Simulation summary

NbSb₂ (C2/m), +1.6% biaxial strain in the (010) plane
functional: r²SCAN
average volume per atom: 23.4 Å^3/atom
measured: unstrained NbSb2 (C2/m): volume = 22.35 Å³/atom (diffraction)

Li₆CSe (P-6m2), at 6 GPa
functional: PBEsol
average volume per atom: 11.5 Å^3/atom

CoNi2Ge6 (I4/mmm)
functional: PBE
average volume per atom: 15.6 Å^3/atom

MoSi2-type Al₂Os, -0.8% biaxial strain in the (001) plane
functional: PET-OMAD-S (machine-learned potential)
average volume per atom: 13.7 Å^3/atom

elpasolite YNaCs₂Cl₆
functional: PBEsol
average volume per atom: 30.3 Å^3/atom
measured: volume = 30.97 Å³/atom (diffraction)

MgCu2-type W₂Zr, +2.4% uniaxial strain along [111]
functional: PBEsol
average volume per atom: 18.3 Å^3/atom
measured: unstrained W2Zr (Fd-3m): volume = 18.36 Å³/atom (diffraction)

HfCd2 (P63/mmc)
functional: PBEsol
average volume per atom: 20.1 Å^3/atom

HgCdSSe (R3m), -3% biaxial strain in the (0001) plane
functional: PET-MAD-S 1.6 (machine-learned potential)
average volume per atom: 26.6 Å^3/atom